Calculated properties

compound & space group & system & theory & remark & result & lab value \\
\hline
InGaLu2O6 & P-6m2 & - & MACE-MPA-0+D3(BJ) (machine-learned potential) & - & G_H 66.18 GPa; aggregate Young's modulus Y (VRH) 174.9 GPa; stiffness matrix element C11 250.3 GPa; stiffness matrix element C12 134.9 GPa; stiffness matrix element C13 123.2 GPa; stiffness matrix element C33 214.2 GPa & - \\
Co3Cu & P-6m2 & - & r2SCAN & - & total magnetic moment per atom 1.34 μ_B/atom & - \\
Ge13Sn3 & Cm & - & PET-OMat-S (machine-learned potential) & - & V/N 26.3 Å3/atom & - \\
rhodium silicide (RhSi) & P2_1/c & - & SCAN & - & DOS near E_F (about ±0.2 eV) 0.080 states/eV per atom & - \\
ZrAl2PbO6 & Imm2 & - & PBEsol & - & crystal density 7.090 g cm⁻³; mean nearest-neighbour distance 1.966 Å; cell length a 5.367 Å; cell length b 7.436 Å; lattice constant c 5.263 Å; Pb-site bond length averaged over the 12 nearest neighbours 2.687 Å & - \\
2H-gallium arsenide & - & - & PBEsol & - & calculated smallest valence-to-conduction band gap at the same k-point 0.438 eV & GaAs (zincblende, F-43m): band gap = 1.5 eV \\
MoWS4 & P-6m2 & +1.2% uniaxial strain along [11-20] & PBE+D3(BJ) & - & E(ε) − E(0) 1.642 meV/atom; uniaxial normal stress (compression negative) 2.623 GPa & - \\
CuFeP & P-62m & at 6 GPa & PBEsol & - & DOS near E_F (about ±0.2 eV) 0.596 states/eV per atom; DOS spin polarization near E_F -2.63 %; maximum atom-resolved spin moment 1.750 Bohr magnetons & - \\
Cd2SSe & P3m1 & - & LDA & - & lowest optical-branch frequency at the BZ center (negative for an imaginary mode) 38.49 cm⁻¹ & - \\
EuVO2S & P4/mmm & - & MACE-MPA-0 (machine-learned potential) & - & G_H 50.70 GPa; aggregate Young's modulus Y (VRH) 132.1 GPa; stiffness matrix element C11 257.9 GPa; stiffness matrix element C12 146.7 GPa; stiffness matrix element C13 38.84 GPa; stiffness matrix element C33 139.3 GPa & - \\
AlGaN2 & Pmn2_1 & at 2 GPa & GW (G₀W₀@PBEsol) & - & calculated smallest valence-to-conduction band gap at the same k-point 4.469 eV & - \\
ReWSe4 & P-6m2 & - & LDA & - & DOS near E_F (about ±0.2 eV) 0.629 states/eV per atom; maximum atom-resolved spin moment 0.000 Bohr magnetons & - \\
Al7GaN8 & P3m1 & - & PBEsol & - & formation enthalpy -1.41 eV atom⁻¹ & - \\
elpasolite LuNaCs2Cl6 & Fm-3m & - & PBEsol & without LO-TO splitting & highest-frequency Γ mode without LO–TO splitting 290 cm⁻¹ & - \\
MnGeO4 & Cmmm & +4.5% shear strain between [001] and [010] & PBE & - & maximum atom-resolved spin moment 2.610 Bohr magnetons; E(ε) − E(0) 9.441 meV/atom; τ_shear 6.957 GPa & - \\
In2Ga2P3As & R3m & +1.5% uniaxial strain along [0001] & r2SCAN & - & cell length a 4.033 Å; lattice constant c 40.52 Å; crystal density 4.686 g cm⁻³; mean nearest-neighbour distance 2.452 Å; shortest In nearest-neighbour distance 2.517 Å; longest In–neighbour distance in the first coordination sphere 2.641 Å & - \\
SnHfSe4 & P4/mmm & at 1 GPa & PW91 & - & DOS near E_F (about ±0.2 eV) 0.563 states/eV per atom & - \\
WMoO6 & - & sheet, -2.4% uniaxial strain along a shortest lattice vector & r2SCAN & doubtful & electron affinity 6.85 eV & - \\
Ga4Fe6Li & R-3m & - & MACE-MPA-0 (machine-learned potential) & - & G_H 49.88 GPa; aggregate Young's modulus Y (VRH) 130.3 GPa; stiffness matrix element C11 191.9 GPa; stiffness matrix element C12 92.39 GPa; stiffness matrix element C13 49.65 GPa; stiffness matrix element C33 243.4 GPa & - \\
Ag2Tl2AsCl & Pmn21 & - & RPBE & - & DOS near E_F (about ±0.4 eV) 0.121 states/eV per atom & - \\
SiO2 & P6222 & - & B3LYP & - & calculated band gap 7.58 eV & SiO2 (amorphous, fused silica): band gap = 9.0 eV (298 K) \\
fluorite CdF2 & Fm-3m & - & PBE & - & calculated smallest valence-to-conduction band gap at the same k-point 3.497 eV & smallest direct gap = 8.7 eV \\
WTaN2 & Pmm2 & -1.5% biaxial strain in the (100) plane & LDA & - & calculated band gap 0.00 eV & - \\
NbBiSb2O10 & Pm & - & SevenNet-l3i5 (machine-learned potential) & without LO-TO splitting & highest-frequency Γ mode without LO–TO splitting 801 cm⁻¹ & - \\
TiF2Br2 & Cmmm & - & MACE-MPA-0+D3(BJ) (machine-learned potential) & - & V/N 25.2 Å3/atom & - \\
GaAlO3 & Pnma & on the lattice of ScGaO3 & r2SCAN & - & mean nearest-neighbour distance 1.876 Å; Al-site bond length averaged over the 6 nearest neighbours 2.153 Å & - \\
GaAlAsSb & P3m1 & at 0.5 GPa & PW91 & - & calculated smallest valence-to-conduction band gap at the same k-point 0.309 eV & - \\
MnSiO4 & Cmmm & - & mBJ & not the ground state & total magnetic moment per atom 0.50 μ_B/atom & - \\
PtNiAl3 & P3m1 & - & SevenNet-0 (machine-learned potential) & - & stiffness matrix element C44 31.44 GPa; VRH Poisson's ratio 0.373; longitudinal wave speed c_L in a polycrystal 5.048 km/s; speed of sound (shear waves, polycrystal) 2.273 km/s; Debye temperature from elastic wave velocities 308.7 K & - \\
GaSc2Y2N5 & R3m & - & SevenNet-l3i5 (machine-learned potential) & - & G_H 90.99 GPa; aggregate Young's modulus Y (VRH) 234.6 GPa; stiffness matrix element C11 312.4 GPa; stiffness matrix element C12 133.9 GPa; stiffness matrix element C13 107.3 GPa; stiffness matrix element C33 345.4 GPa & - \\
SrCsBrCl2 & P4/mmm & - & PET-MAD-S 1.6 (machine-learned potential) & - & compression modulus 21 GPa & - \\
lead bromide (PbBr2) & - & freestanding sheet & PBEsol & - & lowest optical-branch frequency at the BZ center (negative for an imaginary mode) 66.77 cm⁻¹ & - \\